{"compound": "tetragonal NiAuMg2", "space_group": "P4/mmm, no. 123", "system": "under biaxial strain of +1% in the (110) plane", "method": "PET-OMAD-S (machine-learned potential)", "remark": "doubtful: it relaxed to a cell whose proportions differ from the given one's by over 8%", "cell volume per atom [Å3/atom]": 15.5}
{"compound": "tetragonal Li2PdH4", "space_group": "I4/mmm, no. 139", "method": "r2SCAN", "cell volume per atom [Å3/atom]": 9.3}
{"compound": "W5Te8", "space_group": "P-3m1", "method": "PBE", "cell volume per atom [Å3/atom]": 24.3}
{"compound": "orthorhombic SnGeO4", "space_group": "Pnc2, no. 30", "method": "rigid-ion Morse (force field)", "cell volume per atom [Å3/atom]": 10.6}
{"compound": "Cu3Al", "space_group": "Pmmm", "method": "PBEsol", "cell volume per atom [Å3/atom]": 12.0}
{"compound": "orthorhombic Pd3Nb2Se8", "space_group": "Pbam, no. 55", "method": "PBEsol", "cell volume per atom [Å3/atom]": 22.1}
{"compound": "orthorhombic Cu2CoSnS4", "space_group": "Fmm2, no. 42", "system": "uniaxially strained by +3% along [010]", "method": "PET-OMat-S (machine-learned potential)", "cell volume per atom [Å3/atom]": 19.9, "experiment": "unstrained Cu2CoSnS4 (I-42m): volume 19.63 Å³/atom (diffraction)"}
{"compound": "rhombohedral LiHNb2O6", "space_group": "R3, no. 146", "method": "SevenNet-0 (machine-learned potential)", "cell volume per atom [Å3/atom]": 10.1}
{"compound": "CdHgPBr", "space_group": "Pmm2", "system": "at 4 GPa", "method": "SevenNet-l3i5 (machine-learned potential)", "remark": "doubtful: it relaxed to a cell whose proportions differ from the given one's by over 8%", "cell volume per atom [Å3/atom]": 28.0}
{"compound": "Sr2MgWO6", "space_group": "I4/m", "method": "PBEsol", "cell volume per atom [Å3/atom]": 12.3}
{"compound": "monoclinic In5Ga3P3Sb5", "space_group": "Pm, no. 6", "system": "under biaxial strain of +1.2% in the (100) plane", "method": "r2SCAN", "cell volume per atom [Å3/atom]": 29.5}
{"compound": "B1 LaN", "method": "PBEsol", "cell volume per atom [Å3/atom]": 18.1, "experiment": "volume 18.62 Å³/atom (diffraction)"}
{"compound": "WMo", "space_group": "Cmme", "system": "+0.8% biaxial strain in the (001) plane", "method": "SevenNet-0 (machine-learned potential)", "cell volume per atom [Å3/atom]": 16.2}
{"compound": "hexagonal Ni2Ge", "space_group": "P63/mmc, no. 194", "system": "under 9 GPa pressure", "method": "PBEsol", "cell volume per atom [Å3/atom]": 11.0}
{"compound": "tetragonal TiRuO4", "space_group": "P-421m, no. 113", "system": "under biaxial strain of +0.5% in the (100) plane", "method": "LDA", "cell volume per atom [Å3/atom]": 10.1}
{"compound": "InGaTe3", "space_group": "C2/m", "method": "WC", "cell volume per atom [Å3/atom]": 30.8}